DFT-PBEsol predicts that PtNiPd2Ge4 (space group Pm, #6) (-2.4% biaxial strain in the (001) plane, other dimensions held) has a density of states within about 0.2 eV of the Fermi energy of 0.316 states/eV per atom, a strain energy of 20.82 meV atom⁻¹ and a ⟨σ∥⟩ (tension positive) of -9.473 GPa.
DFT (LDA) gives CuAu-ordered GaInSb2 (-2% biaxial strain in the (001) plane) a strain energy of 6.000 meV atom⁻¹ and a ⟨σ∥⟩ (tension positive) of -1.613 GPa.
DFT-PBEsol predicts that ReWO6 (space group P4cc, #103) (at 2.5 GPa) has a calculated band gap Eg of 0.0 eV.
DFT-r2SCAN predicts that GeSi5N8 (space group I-4, #82) (+4.5% biaxial strain in the (100) plane, other dimensions held) (remark: without LO-TO splitting) has a maximum zone-center phonon frequency (no LO-TO splitting) of 857 cm^-1.
DFT-PBE predicts that AuPb2 (space group I4/mcm, #140) has a density of states within about 0.2 eV of the Fermi energy of 0.361 states/eV per atom.
DFT-r2SCAN predicts that SnTiBa2O6 (space group P4/mmm, #123) (+2.4% uniaxial strain along [001], other dimensions held) has an average nearest-neighbor distance of 2.190 Å, a minimum first-shell coordination distance d_min of Ti of 1.979 Å and a distance from Ti to its farthest first-shell neighbor of 2.088 Å.
MACE-MPA-0 (machine-learned potential) gives PbSi7 (space group Pm, #6) a formation enthalpy of 0.2 eV per atom.
PBE+D3(BJ) gives InAgCl4 (space group R-3m, #166) a me* of 0.41 m_e.
DFT-PBEsol predicts that WNbTa2O8 (space group Imm2, #44) (+1.6% biaxial strain in the (001) plane) has a density of states within about 0.4 eV of the Fermi energy of 0.399 states/eV per atom, a strain energy of 7.768 meV atom⁻¹ and a ⟨σ∥⟩ (tension positive) of 6.856 GPa.
In experiments on GaS (3-layer polytype, R3m), the band gap is 2.53 eV (nanostructure, optical). DFT (LDA) gives GaS (space group R3m) a calculated band gap Eg of 1.4 eV.
DFT-PBE predicts that Co2ErBP (space group Cmcm, #63) has a mean atomic volume of 13 Å^3/atom.
PBE+rVV10L gives MnTiPb2O6 (space group P4/mmm, #123) a density of states within about 0.2 eV of the Fermi energy of 0.123 states/eV per atom, a spin polarisation near the Fermi level of 90.70 % and a maximum local spin moment of 2.622 μ_B.
DFT-PBEsol predicts that Sr2Sc2CAs2 (space group P-6m2) has a formation enthalpy of -0.5 eV per atom.
Measurements on unstrained Al2O3 (R-3c) find a band gap of 8.8 eV. HSE06@PBE predicts that theta-Al2O3 (-3% biaxial strain in the (001) plane) has a calculated Eg^dir of 7.175 eV.
In the lab, unstrained NbKO3 (R3m) shows a highest zone-centre phonon of 600 cm⁻¹ (A1(TO) frequency). DFT-PBE gives rhombohedral NbKO3 (space group R3m, #160) (+1% uniaxial strain along [0001]) (remark: without LO-TO splitting) a maximum zone-center phonon frequency (no LO-TO splitting) of 596 cm^-1.
As measured, KCl (Fm-3m) has a volume of 30.94 Å³/atom (diffraction). PBE+D3(BJ) predicts that rock-salt KCl (space group Fm-3m, #225) has a mean atomic volume of 31 Å^3/atom.
PET-OMat-S (machine-learned potential) predicts that PtPdIr2Si4 (space group Pm) has a bulk modulus B0 of 186 GPa.
DFT-PBEsol gives MoTi5N6 (space group C2/m, #12) (-1.2% uniaxial strain along [001]) a mean atomic volume of 9 Å^3/atom.
RPBE gives CrTa3Hf2C6 (space group Cm, #8) (remark: doubtful: it includes the strain energy of another functional's geometry) a formation enthalpy of -0.6 eV per atom.
SevenNet-l3i5 (machine-learned potential) predicts that ZnCdMg2S4 (space group P4/mmm, #123) has a lowest zone-centre optic mode frequency (negative when imaginary) of -82.35 cm^-1.
DFT-PBE predicts that BeCd2SSe2 (space group I-4m2, #119) has a bulk modulus B0 of 56 GPa.
Measurements on SrTiO3 (Pm-3m) find an electron mass of 1.8 mₑ (roughly, a density-of-states mass, at light doping, below 9 K, from the electronic specific heat, on Nb-doped single crystals). WC predicts that SrTiO3 (space group R3m) has a me* of 0.80 m_e.
As measured, unstrained ZrTiBa2O6 (alloy, Pm-3m) has a band gap of 3.3 eV (diffuse reflectance). rev-vdW-DF2 predicts that ZrTiBa2O6 (space group P4/mmm, #123) (-1% uniaxial strain along [100]) has a calculated band gap Eg of 2.2 eV.
AM05 gives YInN2 (space group P4/nmm) a hole conductivity effective mass (directional harmonic mean) of 0.709 m_e.
DFT-PBE gives WAlN2 (space group P3m1) (remark: without LO-TO splitting) a maximum zone-center phonon frequency (no LO-TO splitting) of 754 cm^-1.
DFT-PBEsol gives TiCrN2 (space group P3m1) a mean atomic volume of 9 Å^3/atom.
PET-OMat-S (machine-learned potential) predicts that PdCo3Si4 (space group R3, #146) (remark: without LO-TO splitting) has a maximum zone-center phonon frequency (no LO-TO splitting) of 394 cm^-1.
DFT-PBEsol gives AlCsSiO4 (space group P63, #173) a formation enthalpy of -2.9 eV per atom.
DFT-PBE predicts that ScInN2 (space group P4/mmm) has a mean atomic volume of 12 Å^3/atom.
DFT (LDA) gives Ti2WNbO8 (space group Cm, #8) a density of states within about 0.4 eV of the Fermi energy of 0.174 states/eV per atom.
revPBE predicts that TaSiC2 (space group P63mc, #186) (remark: doubtful: it includes the strain energy of another functional's geometry) has a formation enthalpy of 0.1 eV per atom.
DFT-r2SCAN gives Co5Fe2 (space group I4/mmm, #139) (-1% biaxial strain in the (001) plane) a net magnetic moment μ of 2.1 μB per atom.